DFT results

Crystal, Symmetry, System, lab value, Theory, Remark, Result
orthorhombic Pd3LiNaO4, No. 44, -, -, MACE-MPA-0 (machine-learned potential), -, formation energy -0.98 eV per atom
orthorhombic InZnPtRh, No. 47, -, -, PET-MAD-S 1.6 (machine-learned potential), -, atomic volume 15.4 Å3/atom
hexagonal AgAu5, No. 189, -, -, DFT (r2SCAN), -, atomic volume 17.5 Å3/atom
tetragonal SnZn2Hf3, No. 123, -, -, DFT-LDA, -, atomic volume 18.0 Å3/atom
BaSrF2, R-3m, -, -, BLYP, -, Θ_D (elastic) 215.6 K
cubic MgCaGe, No. 216, -, -, PBEsol+D3, -, bulk elastic modulus 46 GPa
tetragonal Ag3Ti2Hf, No. 123, on the lattice of HfTi2Zn3, -, DFT-LDA, -, net magnetization 0.12 μ_B/atom
tetragonal MgBaTe2, No. 123, -, -, DFT (r2SCAN), -, mass density 4.710 g/cm3; avg. NN distance r_NN 3.323 angstrom; average bond length from Ba to its 6 closest atoms 3.324 angstrom; average bond length from Mg to its 6 closest atoms 3.324 angstrom
hexagonal In2RuMg6, No. 189, -, -, DFT (r2SCAN), -, formation energy -0.09 eV per atom
orthorhombic MoS3, No. 74, -2% biaxial strain in the (001) plane, -, CHGNet 0.3.0 (machine-learned potential), -, atomic volume 19.1 Å3/atom
FeTaO4, F222, -, -, PBEsol+DMFT, -, largest persistent d-electron local moment in the paramagnet 4.704 Bohr magnetons; instantaneous d-shell moment (maximum over sites) 4.731 Bohr magnetons
trigonal Be3Cd3S2Se4, No. 156, -, -, hybrid DFT (HSE06), -, atomic volume 21.6 Å3/atom
cubic Zr3N4, -, -, -, DFT (r2SCAN), without LO-TO splitting, highest phonon wavenumber at q = 0 (without LO–TO splitting) 676 cm^-1
MoTe2, P63mc, -, MoTe2 (P63/mmc): volume 24.96 Å³/atom (diffraction), rVV10, -, atomic volume 26.8 Å3/atom
orthorhombic HgCd2MgS4, No. 38, -, -, PET-OMat-S+D3(BJ) (machine-learned potential), without LO-TO splitting, highest phonon wavenumber at q = 0 (without LO–TO splitting) 334 cm^-1
Li2ZnSiS4, Pmn21, -, -, DFT (r2SCAN), -, formation energy -1.19 eV per atom
orthorhombic BiZnI, No. 63, -, -, HSE06+D3(BJ), -, formation energy -0.38 eV per atom
tetragonal Pd2Nb, No. 139, -, -, hybrid DFT (HSE06), -, atomic volume 15.8 Å3/atom
cubic CoGe2, No. 225, on the lattice of CoSi2, -, DFT (PBEsol), -, frequency of the lowest Γ-point optical mode (negative values denote imaginary frequencies) 254.8 cm^-1
trigonal MoReSn2S8, No. 156, -, -, DFT (r2SCAN), -, "near-Fermi-level density of states (DOS, window half-width ≈ 0.4 eV) 0.198 states/eV per atom"
Si2GeC, Cm, -, -, AM05, -, atomic volume 14.9 Å3/atom
trigonal Nb2TiPtS8, No. 156, +1.2% biaxial strain in the (0001) plane, -, r2SCAN+D3(BJ), -, "near-Fermi-level density of states (DOS, window half-width ≈ 0.4 eV) 0.391 states/eV per atom; energy difference ΔE with respect to the unstrained lattice 3.483 meV atom⁻¹; mean biaxial stress (tension positive) 2.285 GPa"
monoclinic Sn3TiTe4S4, No. 10, -, -, HSE12, -, calculated electronic band gap 0.00 eV
orthorhombic ZnNiY2Si2, No. 25, at 5 GPa, -, DFT (r2SCAN), -, maximum distance from Zn to its first-shell neighbors 2.349 angstrom; relative volume variation -4.576 %